DFT results

formula; space group; case; method; remark; result; experiment
CdHgS2; P3m1; -; PBEsol; doubtful; "Tr(κL)/3 at room temperature 2.011 W/(m K); κL perpendicular to c at room temperature 2.229 W/(m K); lattice thermal conductivity κL along c at room temperature 1.575 W/(m K); mean κ_lat of the monoisotopic crystal at room temperature 2.036 W/(m K)"; -
rhombohedral AlGaN₂; R3̄m; -; PBEsol on HSE06 bands + spin-orbit coupling; -; "basal-plane hole mobility at room temperature 40.29 cm2/V·s; c-axis μp at room temperature 45.71 cm2/V·s; average hole mobility in the strained plane at room temperature 43.00 cm2/V·s; hole mobility perpendicular to the strained plane at room temperature 40.29 cm2/V·s"; Al0.5Ga0.5N (alloy, wurtzite, P63mc): hole mobility 2.7 cm²/(V s) (film, 2.2e+17 carriers per cm³, p-type, Mg-doped, on AlN/sapphire template)
rhombohedral RbO₃Br; R3m; -1% (0001) biaxial strain; BLYP; doubtful: it relaxed to a cell whose proportions differ from the given one's by over 8%; "E_strained − E_unstrained 0.438 meV atom⁻¹; average in-plane normal stress (+ tensile, − compressive) -0.339 GPa"; -
cubic Al₂AuCo; Fm3̄m; -; EAM (force field); -; volume per atom 15.5 Å³/atom; -
trigonal GaPbGeH; P3m1; -; PBEsol; -; density of states within about 0.2 eV of the Fermi energy 0.149 states/eV per atom; -
tetragonal Ga₃P₂Sb; I4̄m2; -; HSE06@PBE; -; computed minimum direct energy gap 1.179 eV; Ga3P2Sb (alloy, F-43m): band gap 1.65 eV (film)
tetragonal PtRhIr₂; P4mm; -; PET-MAD-S 1.6 (machine-learned potential); -; compression modulus 259 GPa; -
monoclinic InNaS₂; C2/m; -; PBEsol; -; volume per atom 20.7 Å³/atom; InNaS2 (R-3m): volume 20.76 Å³/atom (diffraction)
rhombohedral GaInN₂; R3̄m; in the unit cell of ScGaN₂; PBEsol; -; computed minimum direct energy gap 0.908 eV; In0.5Ga0.5N (alloy, wurtzite, P63mc): band gap 1.75 eV (film, 295 K, optical absorption)
Li3Sb; Fm-3m; -0.5% uniaxial strain along [111]; revTPSS; -; "E_strained − E_unstrained 0.554 meV atom⁻¹; applied uniaxial stress (σ > 0 for tension) -0.528 GPa"; -
tetragonal Ni₂LaP₂; I4/mmm; -; LDA; -; density of states within about 0.2 eV of the Fermi energy 0.352 states/eV per atom; -
rock-salt ZrN; Fm3̄m; +1.2% (001) biaxial strain; PET-OMAD-S (machine-learned potential); -; volume per atom 12.0 Å³/atom; unstrained ZrN (Fm-3m): volume 11.99 Å³/atom (diffraction)